DFT results

Within HSE12, Se substituting for P in La8P3NS3 in R-3m (1 in 6) is found to have a density of states within about 0.4 eV of the Fermi level of 0.495 states/eV per atom. Pt7PdCo in Fmm2 was studied in EAM (force field), where its elastic Debye temperature equals 266.8 K. In6Au4Ba in P-6m2 was studied in LDA (remark: doubtful), where its density of states within about 0.4 eV of the Fermi level equals 0.391 states/eV per atom. Within rVV10, paraguanajuatite (bismuth(III) selenide) is found to have a calculated gap between filled and empty levels of 0.138 eV. Within WC, Ga2RhMg3 in Immm is found to have a density of states within about 0.2 eV of the Fermi level of 0.453 states/eV per atom. The neutral point defect V_Al (site 1 of 4) in Al4Ga3As7 in Cm (28-atom cell, from the pure elements) was studied in SevenNet-0 (machine-learned potential), where its formation energy equals 2.5 eV. Within vdW-DF-C09, h-tungsten(VI) oxide in P6/mmm is found to have a calculated widest gap near the Fermi level of 0.469 eV and a calculated gap between filled and empty levels of 0.469 eV. As measured, WO3 (hexagonal, P6/mmm) has a band gap of 2.74 eV (nanostructure, UV-vis diffuse reflectance). Within PBEsol, Co2Ni3Al2 in C2/m is found to have a lattice constant a of 7.609 Å, a lattice constant b of 3.634 Å, a lattice constant c of 5.748 Å, a density of 7.430 g/cm³, a mean distance to the nearest neighbour of 2.396 Å and a β of the conventional cell of 101.9 °. Within HSE06, neutral antisite vanadium on the Ga sublattice (site 2 of 2) in SnGa3V12 in Pmmm (32-atom cell, from the pure elements) (remark: doubtful: it includes the strain energy of another functional's geometry) is found to have a formation energy of 0.4 eV. Within PBE0, Cd2MgTe3 in P21 is found to have a calculated widest gap near the Fermi level of 2.671 eV and a calculated gap between filled and empty levels of 2.671 eV. Within PET-OMat-S (machine-learned potential), Sr2Pb4I5Br7 in Pm (remark: doubtful: it includes the strain energy of another functional's geometry) is found to have a formation energy of -1.3 eV/atom. Within HSEsol, the Y6P5As(010) surface in C2/m (17.9 Å film) is found to have a density of states within about 0.2 eV of the Fermi level of 0.097 states/eV per atom. An isolated sheet of RuLi2Br6 in P-31m (2 layers) was studied in PBEsol+DMFT, where its calculated band gap equals 0.3 eV. InHfSc2 in P4/mmm was studied in PET-OMat-S (machine-learned potential), where its lowest optical phonon at the zone centre (negative if imaginary) equals 91.78 cm⁻¹. The point defect Sb_Cd in wurtzite cadmium selenide (1 in 18) was studied in r2SCAN (remark: doubtful), where its substitution energy equals 2.8 eV. Within r2SCAN+D3(BJ), the (100) surface of Cs2PdS2 in Cmc21 (3.7 Å film) is found to have an ionization potential of 3.4 eV. Within HSEsol, the Ti2ZrC3(110) surface in I4/mmm (8.9 Å film) is found to have a work function of 4.3 eV. CrB2 (chromium diboride) in R-3m was studied in r2SCAN (remark: doubtful: it includes the strain energy of another functional's geometry), where its formation energy equals -0.3 eV/atom. In the lab, CrB2 (P6/mmm) shows a formation enthalpy of -130 kJ/mol, or -0.449 eV/atom (298 K). The (10-10) surface of Ca3Bi2Sb in P63/mcm (21.5 Å film) was studied in vdW-DF-cx (remark: doubtful), where its work function equals 3.6 eV. Ga8Ag3CuV2Zr2 in Fmm2 was studied in PBEsol, where its density of states within about 0.4 eV of the Fermi level equals 0.640 states/eV per atom, its spin polarisation near the Fermi level equals 5.49 %, its largest spin moment on one atom equals 0.442 μB and its energy of mixing from ZrVCu2Ga4 and ZrVAg2Ga4 in the P4mm structure equals 13.43 meV/atom. Ti2GeO6 in P42/mnm was studied in rigid-ion Morse (force field), where its shear modulus (Hill average) equals 141.3 GPa, its Young's modulus (Hill average) equals 355.2 GPa, its elastic constant C11 equals 375.7 GPa, its elastic constant C12 equals 167.5 GPa, its elastic constant C13 equals 156.7 GPa and its elastic constant C33 equals 493.6 GPa. Within HSE06, a film with its surfaces parallel to the (10-11) planes of Ni7Nb6 (about 8 Å thick, with Ti for the outermost Nb) is found to have a calculated band gap of 0.0 eV. the LuHOSe(100) surface in P21/m (10.1 Å film) was studied in PBEsol, where its ionization potential equals 5.2 eV. Ba4Te2PS7 in P1 (close pair) was studied in HSE06, where its calculated widest gap near the Fermi level equals 1.717 eV and its calculated gap between filled and empty levels equals 1.717 eV. the monoclinic BiBa2SbO6(010) surface (9.0 Å film) was studied in r2SCAN, where its ionization potential equals 4.9 eV. the Ni5Pt(110) surface in P4/mmm (10.9 Å film) was studied in PBEsol, where its density of states within about 0.2 eV of the Fermi level equals 1.598 states/eV per atom, its spin polarisation near the Fermi level equals -75.39 % and its largest spin moment on one atom equals 0.782 μB. Within r2SCAN, VTiNb2S8 in Cmmm is found to have a volume of 20 Å³/atom. Within HSE06, the point defect Pt_Ge in chalcopyrite magnesium germanium arsenide (1 in 8) is found to have a calculated gap between filled and empty levels of 0.000 eV. AgAu4Pt in Cmmm was studied in r2SCAN, where its lattice constant a equals 4.168 Å, its lattice constant b equals 11.95 Å and its lattice constant c equals 4.108 Å. Within r2SCAN, the (100) surface of Sr2ZnWO6 (strontium zinc tungstate) in I4/m (11.1 Å film) is found to have an ionization potential of 5.8 eV. the Pt5RhTa6(001) surface in Immm (17.8 Å film) was studied in HSE06, where its calculated band gap equals 0.0 eV. Within HSE06, the VTi3C3(001) surface in Cmcm (6.5 Å film) (remark: doubtful: it includes the strain energy of another functional's geometry) is found to have a surface energy of 1.9 J/m2.